Calculations on scheelite-type NaBiMo₂O₈ (I4̄, no. 82) with r2SCAN+rVV10 yield a static εr of 36.0. Experiment gives Na0.5Bi0.5MoO4 (tetragonal scheelite, I41/a) a static permittivity of 34.4 (ceramic, microwave dielectric measurement).
Calculations on BeGeF6 (R-3) with r2SCAN, harmonic yield a r2SCAN-calculated lowest optical vibrational frequency at Γ (minus sign for imaginary modes) of 154 cm-1, an ω_max(Γ) (r2SCAN, no LO-TO splitting) of 694 cm-1, a minimum r2SCAN phonon frequency at cell-doubling zone-boundary points (negative if imaginary) of 114 cm-1, a frequency of the most unstable phonon mode from r2SCAN (negative, or 0 if all modes are stable) of 0 cm-1, a maximum phonon frequency (r2SCAN) of 728 cm-1 and a r2SCAN phonon frequency averaged over all modes of 360 cm-1.
With DFT (r2SCAN), we obtain for BaPtHI (R3m, no. 160) (element: Ba) a lowest r2SCAN phonon frequency among zone-center optical and cell-doubling modes of 12 cm-1.
Calculations on Na₂SnSe₃ (Cc, no. 9) with DFT (r2SCAN) yield an electronic contribution to the dielectric constant of 4.52.
With hybrid DFT (HSE06), we obtain for LiCa₂BiSe₄ (Pm, no. 6) a calculated band gap Eg of 2.04 eV.
With DFT (r2SCAN), we obtain for Ce₂GeO₂ (I4/mmm, no. 139) a heat of formation of -2.66 eV/atom.
With DFT (r2SCAN), we obtain for NaScCr₂O₈ (I4̄m2, no. 119) a heat of formation of -2.29 eV/atom.
With DFT (PBE), we obtain for MoCrB2 (I41md) a heat of formation of -0.49 eV/atom.
With r2SCAN+rVV10, we obtain for HgCd₃S₄ (C2/m, no. 12) a heat of formation of -0.53 eV/atom.
With r2SCAN+rVV10 with independent particles and HSE06's gap, we obtain for CsGaCl4 (I41/a) (gap: HSE06, wavelength: 589, thickness: 500) a polarization-dependent absorption edge shift of 0.25 eV, an optical absorption coefficient α at 589 nm of 0.00 per μm, an IPA optical dielectric constant of 2.64 and an Abbe no. of 47.4.
Calculations on Ca₅Zn₃Ga₃ (Amm2, no. 38) with r2SCAN+rVV10 yield a density ρ of 3.78 g/cm^3, a cohesive energy of 2.70 eV/atom and a D(EF) of 0.549 per eV per atom.
With r2SCAN+rVV10, we obtain for SnS₂ (Fd3̄m, no. 227) a net magnetization of 0.00 μB per atom.